Computed values

According to LDA, cubic tricopper nitride (biaxial ε_∥ = -0.8%, (110) plane) has a cell volume per atom of 13 Å³/atom. As measured, unstrained Cu3N (Pm-3m) has a volume of 13.87 Å³/atom (diffraction). At the PBEsol level, orthorhombic Ag8 Ti5 V1 in Cmmm (ε_biax = +2.4% in the (001) plane, all other strains zero) (remark: not the ground state) shows a mean nearest-neighbor separation of 2.776 Å, a minimum distance from Ti to its nearest neighbors of 2.760 Å and a largest Ti–ligand distance in the first coordination shell of 3.315 Å. According to PET-OMAD-S (machine-learned potential), orthorhombic Au2 Se3 Si1 in Cmc21 (remark: without LO-TO splitting) has a highest phonon wavenumber at q = 0 (without LO–TO splitting) of 425 cm^-1. At the PBEsol level, tetragonal Cl4 F2 K2 Se1 in I4/mmm shows a calculated electronic band gap of 2.5 eV. At the PBEsol+SOC level, CrNi6Al in P4/mmm (on the lattice of CrNi6Sn) shows an electronic density of states near the Fermi level (within about 0.2 eV) of 1.052 states/eV per atom and a largest orbital moment magnitude on any atom of 0.016 Bohr magnetons. At the HSE06 level, wurtzite MgTe in P63mc (+1.8% shear strain between [1-100] and [11-20]) shows a CBM effective mass of 0.18 m_0. According to HSE06, In4BSb5 in R-3m has a calculated electronic band gap of 0.0 eV. At the r2SCAN level, tetragonal Cu4 Sc3 in I4/mmm (biaxial ε_∥ = -0.8%, (001) plane) shows a cell volume per atom of 16 Å³/atom. At the r2SCAN+D3(BJ) level, TiZr3S4Se4 in P3m1 (-1% uniaxial strain along [1-100]) shows a calculated electronic band gap of 0.4 eV. At the HSE06 level, monoclinic cadmium niobate in C2/m shows an E_f of -2.3 eV per atom. At the PBEsol level, tetragonal Bi1 N1 Ni1 O1 in P4/nmm (under 12 GPa pressure) shows a R(589 nm) of 31.18 %, a RI at 589 nm of 3.156, an absorption index k at 589 nm of 1.035, a RI at 193 nm of 2.062 and an absorption index k at 193 nm of 2.171. According to TASK, trigonal Mg2 S4 Ti1 in P-3m1 has a m_h* (harmonic average over directions) of 1.058 m_0.